Computed values

orthorhombic HInO2(100) slab [Pmn2_1], 9.8 Å thick film by PBE0@PBE -> calculated E_gap 4.3 eV [expt.: HInO2 (Pmn21): optical gap 3.7 eV (at an unstated temperature, by diffuse reflectance, on a powder)]